Calculated properties

Task: estimate the a hybrid's calculation of manganese's light (HSE06 ΔSCF on r²SCAN+U's structure, scaled to measurement) result for diopside (CaMgSi2O6) (space group No. 15) (ion: Mn2+, site: Ca).
Answer: energy of Mn²⁺'s emission 2.16 eV

Task: estimate the r²SCAN+rVV10 result for Cs2Hf9N12 (space group No. 14).
Answer: density 9.96 g/cm³, energy above competing phases 8 meV/atom, cohesive energy 6.96 eV/atom and states at Fermi level 0.16 per eV per atom

Q: What does r²SCAN+rVV10 give for TlScTe2 (space group R-3m)?
A: The density is 6.73 g/cm³, the energy above competing phases is -50 meV/atom and the cohesive energy is 3.97 eV/atom.

Q: What does DFT (PBEsol) give for LiPt5Cu3 (space group No. 164)?
A: The magnetic moment is 0.0 μB per atom.

Q: What does DFT (r2SCAN) give for FePd2 (space group I4/mmm)?
A: The density is 10.51 g/cm³, the energy above competing phases is -8 meV/atom, the cohesive energy is 4.45 eV/atom and the states at Fermi level is 0.58 per eV per atom.

Q: What does DFT (r2SCAN) give for Mg6ScHf5N12 (space group No. 22)?
A: The computed band gap is 0.0 eV.

Q: What does r²SCAN+U+rVV10 give for Ni2SnO4 (space group No. 227)?
A: The magnetic moment is 0.0 μB per atom.

Q: What does HSEsol give for Zn2ZrTiN4 (space group No. 1)?
A: The magnetic moment is 0.0 μB per atom.

Task: estimate the derived from HSE06, and from the study of doping limits (r²SCAN, against HSE06's band edges) result for Ga16Al15Si2As31 (space group No. 1).
Answer: span between the two doping limits 0.46 eV

Task: estimate the r²SCAN+rVV10 result for Sr3HfO5 (space group No. 127).
Answer: formation energy -3.4 eV per atom

Experiment gives ZnIn2Se4 (I-4) a volume of 26.60 Å³/atom (diffraction).
Task: estimate the r²SCAN+rVV10 result for ZnIn2Se4 (space group No. 227).
Answer: volume 25 Å³ per atom

Task: estimate the r²SCAN+rVV10 result for AgGaTeSe (space group No. 24).
Answer: binding energy of a hydrogen-like donor 9.6 meV, orbital radius of a hydrogen-like donor 65.4 Å and static permittivity that screens a point charge 11.4